Calculated properties

| Compound | Space group | Case | Theory | Result | experiment |
|---|---|---|---|---|---|
| triclinic Hg5Cd3O8 | P1, triclinic | under an applied pressure of 6 GPa | PET-OMat-S+D3(BJ) (machine-learned potential) | volume 14 Å^3/atom | - |
| rock-salt PbTe | - | - | GFN1-xTB (tight binding) | volume 30 Å^3/atom | volume 33.73 Å³/atom (diffraction) |
| cubic NbCs2I6 | Fm-3m, cubic | +2.4% (110) biaxial strain, out-of-plane dimension fixed | DFT (PBEsol) | energy difference ΔE with respect to the unstrained lattice 3.726 meV atom⁻¹; ⟨σ_∥⟩ (tension positive) 0.559 GPa | - |
| tetragonal Al2InVCa2S8 | P-42m, tetragonal | - | r2SCAN meta-GGA | G_VRH 19.38 GPa; Young's modulus E in the Hill approximation 50.24 GPa; elastic constant C11 60.13 GPa; elastic constant C12 28.59 GPa; elastic constant C13 19.18 GPa; elastic constant C33 128.7 GPa | - |
| trigonal RhBaSbO6 | P-31c, trigonal | - | DFT (PBEsol) | net magnetic moment μ 0.2 μ_B/atom | - |
| tetragonal GaIr2W | P4/mmm, tetragonal | - | vdW-DF-cx | volume 14 Å^3/atom | - |
| monoclinic Ag3Cd | C2/m, monoclinic | - | SOGGA | density of states within about 0.2 eV of the Fermi energy 0.247 states/eV per atom; average electron speed at the Fermi level 12.59 10⁵ m/s; ΔE (vs. Pm-3m phase) 9.04 meV atom⁻¹ | - |
| triclinic C10H10O4Te2 | P-1, triclinic | under an applied pressure of 1.5 GPa | G0W0+BSE | electron–hole binding energy of the lowest direct excitonic state 0.901 eV; E_opt (first bright exciton) 3.789 eV; n at 589 nm including e–h interaction 1.990 | - |
| triclinic SnIn5Sb2AsTe | P1, triclinic | (001) biaxial strain, ε = +3% | BEEF-vdW | volume 38 Å^3/atom | - |
| orthorhombic PtTi2SiGe | Pmc21, orthorhombic | - | HSE06 hybrid DFT | calculated E_g 0.0 eV | - |
| tetragonal WK4O5 | I4, tetragonal | +2% (110) biaxial strain, out-of-plane dimension fixed | r²SCAN-L | electron effective mass 0.72 mₑ | - |
| Cs2Zn2SbP | Pmmn | - | HSE06 hybrid DFT | calculated E_g 0.8 eV | - |